Formula & Symmetry & Case & Theory & Mean atomic volume [A^3/atom] & experiment \\
\hline
LuNiSi2P & Cmmm & - & r²SCAN & 15.3 & - \\
BaBr2 & P-3m1 & - & r2SCAN+rVV10 & 41.1 & BaBr2 (Pnma): volume 33.90 Å³/atom (diffraction) \\
1T-TiSeS & P3m1 & - & vdW-DF3-opt2 & 20.0 & - \\
K4HBr3 & Pm-3m & - & r2SCAN+rVV10 & 33.4 & - \\
Zr3Tl & Pm-3m & - & r²SCAN & 22.4 & - \\
SrMg3Ga & P4/nmm & - & GGA-PBEsol & 25.1 & - \\
Ba6(Te2O6)(TeO3)2Br4 & C2/m & - & r2SCAN+rVV10 & 21.9 & - \\
Sr2Zn3 & Immm & - & GGA-PBEsol & 25.1 & - \\
RaIn2Ga2 & I4/mmm & - & GGA-PBEsol & 26.2 & - \\
CuGaS2 & Pmc2_1 & spin polarization neglected & HSE & 18.9 & CuGaS2 (I-42d): volume 18.72 Å³/atom (diffraction) \\
La3Y2C & P6_3/mmc & - & GGA-PBEsol & 28.1 & - \\
PbNi3O6 & R3 & - & r2SCAN+U & 10.4 & - \\
ThTc2Ge2 & I4/mmm & - & r²SCAN & 18.7 & - \\
BaCuSi & P-6m2 & - & GGA-PBEsol & 24.1 & - \\
BaRh3Si2 & P6/mmm & - & GGA-PBEsol & 16.9 & - \\
Ba2BeTiO5 & Imm2 & - & r²SCAN & 13.2 & - \\
rock-salt NbC & Fm-3m & - & r2SCAN+rVV10 & 11.2 & volume 11.16 Å³/atom (diffraction) \\
Zn2Al & P6_3/mmc & - & r²SCAN & 15.1 & - \\
PdCuZn & P4mm & - & r²SCAN & 13.1 & - \\
CaPbSn & Cmcm & - & r²SCAN & 29.2 & - \\
KBi2VO6 & P1 & spin polarization neglected & r²SCAN & 15.5 & - \\
Cu3P & P6_3/mmc & - & r²SCAN & 12.5 & Cu3P (P63cm): volume 12.61 Å³/atom (diffraction) \\
MoO3 & P6_3/m & - & r2SCAN+rVV10 & 15.0 & MoO3 (Pnma): volume 12.69 Å³/atom (diffraction) \\
Ti2Ta4ZnGe & P4/mmm & - & r²SCAN & 16.7 & - \\